DFT results

| formula | symmetry | method | remark | highest magnetic moment on any atom [μB] | magnetisation μ$_{0M}$ [T] | experiment |
|---|---|---|---|---|---|---|
| FeF$_2$ | Pa-3, no. 205 | DFT-r2SCAN | the magnetic order is undecided | 3.41 | 0.00 | FeF2 (amorphous): saturation moment per atom = 1.3 μB (film, approximate; saturated at high field, below 21 K, magnetization); FeF2 (rutile, P42/mnm): ordered moment = 4.05 μB (powder, for Fe, neutron diffraction) |